Simulation summary

Q: What does PBEsol give for 2H-CuScO2 (P63/mmc)?
A: The heat of formation is -2.41 eV per atom.

Q: What does PBEsol give for a (010)-oriented surface of Pt2GeSi (#26) (12.0 Å film)?
A: The average distance from each atom to its closest neighbor is 2.405 Å, the z_max − z_min of the slab's atomic positions is 10.54 Å and the shortest interatomic distance d_min is 2.328 Å.

Task: estimate the PBE+D3(BJ) result for TaSe2 (P63/mmc).
Answer: lattice constant a 3.423 Å, c-axis lattice parameter 12.70 Å, density ρ 8.734 g/cc, average distance from each atom to its closest neighbor 2.595 Å and mean interlayer d-spacing 6.348 Å
As measured, it has a = 3.434, c = 12.692 Å (2H) and a density of 8.66 g/cm³ (2H).

Q: What does r2SCAN give for rock-salt hafnium nitride (#225)?
A: The DOS near EF (about ±0.4 eV) is 0.292 states/eV per atom, the G_VRH is 167.5 GPa, the E_Hill is 419.9 GPa, the elastic stiffness coefficient c11 is 621.0 GPa, the elastic stiffness coefficient c12 is 115.2 GPa and the elastic stiffness coefficient c44 is 126.4 GPa.
Experiment gives HfN (Fm-3m) a shear modulus of 202 GPa (cubic), a Young's modulus of 420 GPa (ceramic, 298 K, 5% porosity), a C11 of 679 GPa (295 K, neutron scattering), a C12 of 119 GPa (rock salt) and a C44 of 150 GPa (295 K, neutron scattering).

Q: What does PET-MAD-S 1.6 (machine-learned potential) give for Ga5AlP4As2 (#156)?
A: The elastic stiffness coefficient c44 is 38.59 GPa, the polycrystalline Poisson's ratio ν (Hill average) is 0.241 and the empirical-model Hv is 7.079 GPa.

Q: What does SevenNet-0 (machine-learned potential) give for TiZrCN (#123)?
A: The heat of formation is -1.26 eV per atom.

Q: What does HSE06 give for a (100)-oriented surface of InAl2PAs2 (#44) (6.1 Å film)?
A: The computed energy gap is 1.05 eV.

Q: What does LDA give for HfW (#221)?
A: The DOS near EF (about ±0.2 eV) is 1.539 states/eV per atom and the mean Fermi velocity ⟨vF⟩ is 5.123 10⁵ m/s.

Q: What does PBEsol give for a (111)-oriented surface of L12 MnPt3 (#221) (8.9 Å film)?
A: The surface energy is 2.01 J m⁻².

Q: What does revPBE give for a (111)-oriented surface of cuprite-type silver oxide (10.9 Å film)?
A: The surface energy is 0.45 J m⁻².

Task: estimate the PBEsol result for a neutral Sn-site vacancy (V_Sn) in MgSnSb2 (#160) (28-atom cell).
Answer: average outward movement of the atoms coordinating the defect site -0.672 Å and greatest distance moved by any host atom 2.428 Å

Q: What does PBE+D3(BJ) give for In3Ga2P2As3 (#160) (remark: doubtful: it includes the strain energy of another functional's geometry)?
A: The heat of formation is -0.22 eV per atom.

Task: estimate the r2SCAN result for an Ag substitutional on Ni (Ag_Ni) in TiCoNiSi6 (#8) (1 in 4) (remark: doubtful: it includes the strain energy of another functional's geometry).
Answer: substitutional energy 3.30 eV

Task: estimate the PBE+D4 result for a two-dimensional crystal of beta-gallium telluride (3 layers).
Answer: electron affinity (EA) 4.18 eV

Task: estimate the HSE06@PBE result for the (11-20) surface of Al2PSb (R3m) (8.2 Å film).
Answer: computed energy gap 1.46 eV

Q: What does vdW-DF-cx give for tetragonal tin monoxide?
A: The cell volume per atom is 17.9 Å³ per atom.
Experiment gives it a volume of 17.48 Å³/atom (diffraction).

Task: estimate the PBE result for a neutral Si-site vacancy (V_Si) (site 1 of 2) in HfZrSi2O8 (#119) (36-atom cell).
Answer: computed widest band gap in the vicinity of the Fermi level 3.687 eV and computed occupied-unoccupied gap 0.000 eV

Task: estimate the r2SCAN result for the (001) surface of epsilon-FeSi (P213) (6.6 Å film) (remark: doubtful).
Answer: WF 4.63 eV

Q: What does PW91 give for a (111)-oriented surface of nickel diarsenide (#225) (13.4 Å film) (remark: doubtful: it includes the strain energy of another functional's geometry)?
A: The surface energy is 0.56 J m⁻².

Q: What does r2SCAN+rVV10 give for a two-dimensional crystal of 1T-tantalum disulfide (1 layer)?
A: The WF is 5.11 eV.
In experiments on TaS2 (P-3m1), the work function is 5.2 eV.

Task: estimate the SCAN result for the (110) surface of rutile SnO2 (P42/mnm) (16.8 Å film).
Answer: ionization energy 7.71 eV
As measured, SnO2 (P42/mnm) has an ionisation energy of 8.6 eV.

Q: What does r2SCAN give for a neutral Na vacancy in NaCrN2 (I-42d) (32-atom cell, from the pure elements) (remark: doubtful: it includes the strain energy of another functional's geometry)?
A: The formation energy is 2.11 eV.

Q: What does HSE03 give for a two-dimensional crystal of 1T-tin diselenide (1 layer)?
A: The electron affinity (EA) is 5.16 eV.
Experimentally, SnSe2 (P-3m1) has an electron affinity of 5.18 eV (n-type).

Q: What does PBE+D3(BJ) give for a neutral W interstitial in W4S5Se3 (P3m1) (36-atom cell)?
A: The greatest distance moved by any host atom is 1.442 Å.

Q: What does PBEsol give for a (100)-oriented surface of CaBe2Ge2-type LaNi2As2 (4.2 Å film)?
A: The DOS near EF (about ±0.2 eV) is 0.589 states/eV per atom.

Q: What does PBE+D4 give for Rb2MgZnF6 (#123)?
A: The cell volume per atom is 14.4 Å³ per atom.

Task: estimate the PBEsol result for a (100)-oriented surface of MgHg4S5 (#119) (8.3 Å film).
Answer: ionization energy 5.68 eV

Q: What does LDA give for a (0001)-oriented surface of beta-silicon nitride (#176) (7.3 Å film) (remark: doubtful: it includes the strain energy of another functional's geometry)?
A: The surface energy is 3.09 J m⁻².
As measured, Si3N4 (phase not stated) has a mean surface energy of 1.8 J/m² (powder, clean, not oxidised).

Q: What does PBE give for a (11-20)-oriented surface of titanium monosulfide (#187) (6.4 Å film)?
A: The WF is 3.67 eV.

Q: What does WC give for the (111) surface of bcc Fe (Im-3m) (4.0 Å film)?
A: The magnetic moment per atom is 2.51 μB/atom.

Q: What does PBEsol give for a (101)-oriented surface of Na2Au (#140) (4.3 Å film)?
A: The DOS near EF (about ±0.2 eV) is 0.346 states/eV per atom.

Q: What does PBEsol give for a Ga substitutional on Si (Ga_Si) in SrAl2Si2 (#164) (1 in 12)?
A: The DOS near EF (about ±0.4 eV) is 0.206 states/eV per atom.